{"formula": "SnS containing 10^17.6 Na atoms/cm³, grown at 250 °C and anion richness 1 (0 = anion-poor, 1 = anion-rich)", "xc": "VASP (PBEsol)", "remark": "an upper limit", "log₁₀ of the charge carried by compensating defects in e per cm³": 12}
{"formula": "Y5AgSn3", "sg": "P63/mcm, no. 193", "xc": "DFT (r2SCAN)", "formation energy [eV/atom]": -0.8}
{"formula": "BaY2Se4", "sg": "Pnma", "xc": "r2SCAN+rVV10", "ρ [g/cc]": 5.21, "energy relative to the most stable decomposition products [meV/atom]": -74, "cohesive energy [eV/atom]": 5.43, "measured": "density 5.23 g/cm³ (CaFe2O4 type, pycnometric)"}
{"formula": "KLaO2", "sg": "R-3m, no. 166", "xc": "DFT (r2SCAN)", "formation energy [eV/atom]": -2.9}
{"formula": "ZrSn2O6", "sg": "Pbcn", "xc": "DFT (r2SCAN)", "ρ [g/cc]": 6.48, "energy relative to the most stable decomposition products [meV/atom]": 31, "cohesive energy [eV/atom]": 5.71}
{"formula": "TlBiCl6", "sg": "P312, no. 149", "xc": "optB86b-vdW", "magnetic moment [Bohr magnetons per atom]": 0.0}
{"formula": "Li3BO3", "sg": "P63/m", "xc": "r2SCAN+rVV10", "volume per atom [Å³/atom]": 8, "measured": "Li3BO3 (P21/c): volume 8.74 Å³/atom (diffraction)"}
{"formula": "CaHfIr2", "sg": "Cmcm, no. 63", "case": "(010) face", "xc": "r2SCAN+rVV10", "γ_surf [J m-2]": 0.9}
{"formula": "Ca3Ni8Ag", "sg": "Cm", "xc": "DFT (r2SCAN)", "formation energy [eV/atom]": -0.1}
{"formula": "sinhalite (MgAlBO4)", "xc": "DFT (r2SCAN)", "calculated min. direct gap [eV]": 7.32}
{"formula": "1200 °C-grown Si with 10^19.85/cm³ Ga doping", "xc": "HSE (25% exact exchange in Si, 33% in Ge) defect energies with mass action", "log10 of the hole concentration in cm⁻³": 19.85, "supersaturation (μ − μ_sat) [eV]": -0.121}
{"formula": "SiC: 4H-SiC with 1 C and 1 N added, and 2 Si removed, structure 046237", "xc": "DFT (r2SCAN)", "total energy change from the initial state [eV]": -7.97}
{"formula": "Pa2NiIn4Bi2", "sg": "I4/mmm, no. 139", "xc": "DFT (r2SCAN)", "magnetic moment [Bohr magnetons per atom]": 0.0}
{"formula": "Cr³⁺-doped Rb2NaAlF6 at 1 GPa", "xc": "embedded-cluster CASCI(3,5) on r2SCAN orbitals", "²E energy [eV]": 1.968, "⁴T_2 absorption band maximum [eV]": 1.778, "energy of the emitted photon [eV]": 1.451}
{"formula": "900 °C-grown AlSb + 7% AlAs alloy (anion share 0.7, Zn dopant at 10^19 atoms/cm³)", "xc": "HSE (33% exact exchange) defect energies in mass action", "remark": "in holes, at the solubility limit", "doping limit in cm⁻³ (log10)": 20.23}
{"formula": "Mo(100)|ZnO|MnO|MnO", "xc": "VASP (PBE+U)", "electron work function [eV]": 3.03, "ordering energy [meV]": 44.9, "film force per unit width [N/m]": -0.503, "work of separation (WoS) [J m-2]": 3.11}